First-principles data

compound & space group & case & method & remark & result & experiment \\
\hline
Pt$_{3}$PdTe$_{8}$ & C2/m & I dopant on a Te site ($\mathrm{I_{Te}}$) (site 1 of 3), 1 in 24 & DFT-r2SCAN & - & unit cell dimension a 10.95 Å; length of lattice vector b 8.110 Å; cell parameter along the c axis 8.895 Å; mean dopant-site bond length (CN = 3) 2.878 Å; relative variation of the volume per atom 1.103 % & - \\
Y$_{2}$CBr$_{2}$ & R$\bar{3}$m & As dopant on a C site ($\mathrm{As_{C}}$), 1 in 7 & PET-OMat-S+D3(BJ) (machine-learned potential) & - & ΔE$_{sub}$ -1.77 eV & - \\
Mg$_{5}$Rh$_{2}$Pt & Pbam & Co dopant on a Pt site ($\mathrm{Co_{Pt}}$), 1 in 4 & DFT-r2SCAN & - & unit cell dimension a 5.490 Å; length of lattice vector b 10.73 Å; cell parameter along the c axis 4.363 Å; mean dopant-site bond length (CN = 8) 2.616 Å; relative variation of the volume per atom -0.880 % & - \\
CaMg5Se6 & C2/m & neutral Mg vacancy (site 2 of 3), 36-atom cell, from the pure elements & DFT-r2SCAN & - & E$_{f}$ 4.93 eV & - \\
SrCuGe & P213 & (001) surface, 12.9 Å film & DFT-PBEsol & - & mean NN distance 2.584 Å; film thickness measured between the outermost atomic centers 11.43 Å; minimum interatomic distance 2.275 Å & - \\
Ir5CuAl4 & P4/mmm & - & SevenNet-0 (machine-learned potential) & - & volume 13.7 Å^3/atom & - \\
Nb$_{5}$Si$_{3}$ & I4/mcm & Sc dopant on a Nb site ($\mathrm{Sc_{Nb}}$) (site 3 of 3), 10% Sc & DFT-HSE06 & - & DOS near E$_{F}$ (about ±0.4 eV) 0.265 states/eV per atom & - \\
Ti$_{2}$W$_{2}$Co$_{2}$NiPt & Cmmm & - & optPBE-vdW & - & volume 13.8 Å^3/atom & - \\
ZrAl$_{2}$Si & I4/mmm & (100) surface plane, 9.6 Å film & r2SCAN+rVV10 & doubtful: it includes the strain energy of another functional's geometry & surface energy per unit area 1.84 J m⁻² & - \\
BiRhF6 & R-3 & Sb substituting for Bi, 1 in 4 & MS-B86bl & doubtful: it includes the strain energy of another functional's geometry & ΔE$_{sub}$ 0.48 eV & - \\
Ti$_{5}$Ru$_{6}$As & Immm & (001) surface plane, 19.3 Å film & DFT-r2SCAN & - & E$_{vac}$ − E$_{F}$ 4.63 eV & - \\
BaCrO4 & I41/a & - & DFT-HSE06 & - & volume 15.7 Å^3/atom & BaCrO4 (Pnma): volume 15.38 Å³/atom (diffraction) \\
Mo$_{5}$Pt$_{4}$ & I4/mmm & (110) surface plane, 5.9 Å film & DFT-HSE06 & - & E$_{vac}$ − E$_{F}$ 4.39 eV & - \\
In$_{4}$P$_{3}$As & Pm & Fe dopant on an In site ($\mathrm{Fe_{In}}$) (site 1 of 8), 1 in 16 & DFT-PBEsol & doubtful: the moment doesn't fit the electron count, so bands are partly filled on this k-mesh & computed electronic gap between occupied and empty levels 0.000 eV & - \\
Cs$_{2}$InCrI$_{2}$Cl$_{4}$ & I4/mmm & - & DFT-r2SCAN & doubtful & CBM effective mass 0.22 m0 & - \\
Sc$_{2}$CuS & Cmcm & - & optB88-vdW & - & DOS near E$_{F}$ (about ±0.2 eV) 0.557 states/eV per atom & - \\
Hf2VZn & P4/mmm & (110) surface, 6.9 Å film & DFT-PBEsol & doubtful & mean NN distance 2.747 Å; film thickness measured between the outermost atomic centers 4.622 Å; minimum interatomic distance 2.668 Å & - \\
AgCu$_{2}$PSe$_{4}$ & I$\bar{4}$2m & (100) surface plane, 11.4 Å film & N12-SX & - & E$_{vac}$ − E$_{CBM}$ 3.89 eV & - \\
VMoNi$_{8}$ & P4/m & - & DFT-r2SCAN & - & DOS near E$_{F}$ (about ±0.4 eV) 1.173 states/eV per atom; G$_{Hill}$ 95.91 GPa; modulus of elasticity (Hill average) 254.2 GPa; mixing energy relative to MoNi$_{4}$ and VNi$_{4}$ in the I4/m structure 0.374 meV atom⁻¹; Poisson's ratio (Voigt–Reuss–Hill average) 0.325; aggregate compressional wave velocity V$_{P}$ 6.325 km/s & - \\
Ti$_{4}$C$_{3}$O & R$\bar{3}$m & neutral Ti vacancy ($\mathrm{V_{Ti}}$) (next to 3 C and 3 O), 32-atom cell & AM05 & - & DOS near E$_{F}$ (about ±0.4 eV) 0.221 states/eV per atom & - \\
LaVO$_{4}$ & P2$_{1}$/c & Lu dopant on a La site ($\mathrm{Lu_{La}}$), 1 in 4 & AM05 & - & computed largest eigenvalue gap in the neighborhood of the Fermi level 3.388 eV; computed electronic gap between occupied and empty levels 3.388 eV & undoped LaVO4 (monoclinic monazite, P21/c): band gap 3.5 eV (powder) \\
calcite-type FeBO3 & R-3c & neutral B-on-Fe antisite, 40-atom cell, from the pure elements & DFT-HSE06 & doubtful: it includes the strain energy of another functional's geometry & E$_{f}$ 1.15 eV & - \\
LaAg$_{3}$Al$_{2}$ & P6/mmm & - & r2SCAN-L & - & DOS near E$_{F}$ (about ±0.4 eV) 0.589 states/eV per atom & - \\
Sc$_{3}$HfZr$_{2}$Ir$_{6}$ & Cmmm & - & DFT-PBEsol & - & DOS near E$_{F}$ (about ±0.4 eV) 0.587 states/eV per atom; G$_{Hill}$ 75.89 GPa; modulus of elasticity (Hill average) 200.8 GPa; highest zone-center phonon frequency of the computed cell 292.2 cm^-1; mixing energy relative to ScHfIr$_{2}$ and ScZrIr$_{2}$ in the P4/mmm structure 1.337 meV atom⁻¹; Poisson's ratio (Voigt–Reuss–Hill average) 0.323 & - \\